According to MN15, tetragonal Au2 Mg1 O2 Se2 Sr2 [I4/mmm] has a computed smallest direct gap of 2.546 eV.
At the HSE06+D3(BJ) level, Ge3Ga3Sb3SeS2 [P31m] (-2% uniaxial strain along [11-20]) shows a computed smallest direct gap of 0.647 eV, an energy relative to the unstrained cell of 2.793 meV/atom and a uniaxial stress, positive in tension of -1.792 GPa.
According to HSE06, rhombohedral Ac1 K1 Se2 [R-3m] (at the lattice parameters of AcTlSe2) has a computed smallest direct gap of 3.588 eV.
According to SCAN, tetragonal Mg1 P2 [I4_122] has a computed smallest direct gap of 1.624 eV.
At the HSE06 level, monoclinic Cd1 S3 Te1 Zn3 [Cm] shows a computed smallest direct gap of 1.219 eV.
In the lab, Al2 Ga1 N3 (alloy, P63mc) shows a band gap of 4.87 eV (film, optical transmittance and reflectance). At the evGW0@r2SCAN level, orthorhombic Al2 Ga1 N3 [Immm] ((010)-plane biaxial strain: -1.5%) shows a computed smallest direct gap of 5.067 eV.
At the HSE06 level, tetragonal Ag1 Ba1 F1 Se1 [P4/nmm] (under uniaxial strain of +3% in the [100] direction) shows a computed smallest direct gap of 2.141 eV, an energy relative to the unstrained cell of 4.310 meV/atom and a uniaxial stress, positive in tension of 2.024 GPa.
Measurements on Ba2 O6 Sc1 Ta1 (Fm-3m) find a band gap of 4.66 eV (powder, diffuse reflectance). At the mBJ level, monoclinic Ba2 O6 Sc1 Ta1 [C2/m] shows a computed smallest direct gap of 4.297 eV.
At the PBEsol level, orthorhombic Cu4 K4 S3 Se1 [Imm2] ((010)-plane biaxial strain: -1.2%) shows a computed smallest direct gap of 0.340 eV.
At the HSE06 level, orthorhombic Na3 S2 Se2 Ta1 [Fmm2] shows a computed smallest direct gap of 2.732 eV.
At the DD-RSH-CAM level, Cs3SeO4F [P-43m] (on the lattice of Cs3TeO4F) shows a computed smallest direct gap of 9.001 eV.
According to HSE06, rhombohedral Bi1 Cl6 Cs1 Cu2 [R-3] (under uniaxial strain of -1% in the [0001] direction) has a computed smallest direct gap of 3.532 eV.
At the HSE06 level, trigonal Al1 As3 Ga2 [P3m1] (under 1 GPa pressure) shows a computed smallest direct gap of 1.769 eV.
According to M06-SX, trigonal Cd3 S2 Se4 Zn3 [P3m1] (under uniaxial strain of +0.8% in the [1-100] direction) has a computed smallest direct gap of 1.862 eV.
As measured, SnO (P4/nmm) has a smallest direct gap of 2.5 eV. At the HISS level, orthorhombic tin(II) oxide [Pca2_1] shows a computed smallest direct gap of 3.082 eV.
According to HSE06, orthorhombic Cd1 Pb4 S2 Se3 [Imm2] has a computed smallest direct gap of 1.297 eV.
According to HSE06, InAlPAs [P3m1] (-4.5% uniaxial strain along [1-100]) has a computed smallest direct gap of 1.893 eV.
In experiments on Si (Fd-3m), the smallest direct gap is 3.37 eV (298 K). According to PBEsol0, bct Si [I4/mmm] has a computed smallest direct gap of 1.560 eV.
At the r²SCAN level, Fr2GeCl4 [I4/mmm] shows a computed smallest direct gap of 1.844 eV.
According to r²SCAN, pyrochlore lutetium dititanate (under uniaxial strain of -1% in the [001] direction) has a computed smallest direct gap of 3.053 eV.
In the lab, unstrained CaSe (NaCl structure, Fm-3m) shows a smallest direct gap of 4.9 eV (2 K, at X). At the PBEsol level, rock-salt calcium monoselenide (under uniaxial strain of +0.5% in the [111] direction) shows a computed smallest direct gap of 2.828 eV.
According to GFN1-xTB (tight binding), SnGe7Si4 [P1] has a computed smallest direct gap of 0.339 eV.
According to LDA, thortveitite (scandium pyrosilicate) (+3% (100) biaxial strain, out-of-plane dimension fixed) has a computed smallest direct gap of 4.184 eV.
Measurements on unstrained CuInTe2 (I-42d) find a band gap of 1.0 eV. According to PBEsol, CuInTe2 [I-42d] (-1.5% biaxial strain in the (110) plane, other dimensions held) (remark: doubtful: the gap is so narrow that the bands may be crossed or inverted) has a computed smallest direct gap of 0.107 eV.
At the r²SCAN level, monoclinic Ge2 Se3 Sn2 Te1 [Pm] shows a computed smallest direct gap of 0.767 eV.
According to BEEF-vdW, Mo4Se5Te3 [P3m1] has a computed smallest direct gap of 0.384 eV.
According to HISS, orthorhombic Al1 Ga2 In2 N5 [Imm2] has a computed smallest direct gap of 2.552 eV.
According to HISS, cubic Ba1 O4 Sr3 [Pm-3m] ((001)-plane biaxial strain: +1%) has a computed smallest direct gap of 4.487 eV, an energy relative to the unstrained cell of 2.071 meV/atom and a mean in-plane stress, positive in tension of 1.791 GPa.
According to rVV10, triclinic Ba1 Cu2 Ge1 S3 Se1 [P1] (+2% (100) biaxial strain, out-of-plane dimension fixed) has a computed smallest direct gap of 0.935 eV.
As measured, unstrained LaGaO3 (orthorhombic perovskite, Pnma) has a band gap of 4.4 eV. According to DD-PBE0, orthorhombic lanthanum gallium oxide [Pnma] (under +3.6% shear between [100] and [010]) has a computed smallest direct gap of 5.910 eV.
At the r2SCAN+D4 level, MgZn5O6 [P-3m1] shows a computed smallest direct gap of 2.024 eV.
According to HSE06, rhombohedral Ag1 S1 Se1 Y1 [R-3m] has a computed smallest direct gap of 2.533 eV and a hole mass (harmonic mean over directions) of 1.009 m_e.